Crystal & Space group & Case & Functional & Remark & Result & experiment \\
\hline
Mg2La2Ag3AuAl2 & C2 & - & DFT-LDA & doubtful: it includes the strain energy of another functional's geometry & ΔE_f -0.39 eV/atom & - \\
Cu₂SiS₂Te & Imm2, orthorhombic & at 12 GPa & r2SCAN+D3(BJ)-ATM+SOC & - & cell volume per atom 17.7 Å^3/atom & - \\
Ga₄InIrY & P4/mmm, tetragonal & - & HSE03+SOC & doubtful: differences from other cells or methods may come from unequal k-meshes, smearings or other settings & electronic density of states near the Fermi level (within about 0.2 eV) 0.273 states/eV per atom & - \\
In6P5Sb & C222 & - & r2SCAN meta-GGA & - & computed energy band gap 0.64 eV & In6P5Sb (alloy, F-43m): band gap = 1.03 eV (film, 10 K, fit to optical absorption spectrum) \\
ReZrSeTe₃ & P3m1, trigonal & - & rVV10 & - & ΔE_f -0.36 eV/atom & - \\
Pt₂Si & I4/mmm, tetragonal & +1.2% biaxial strain in the (100) plane & HSE12 & - & cell volume per atom 15.4 Å^3/atom & unstrained Pt2Si (I4/mmm): volume = 15.49 Å³/atom (diffraction) \\
SnGe3S2Se2 & R3m & -0.5% biaxial strain in the (0001) plane & PET-OMat-S (machine-learned potential) & - & cell volume per atom 23.6 Å^3/atom & - \\
cubic CaF₂ & - & +1% biaxial strain in the (110) plane & DFT-LDA & - & cell volume per atom 13.0 Å^3/atom & unstrained CaF2 (Fm-3m): volume = 13.59 Å³/atom (diffraction) \\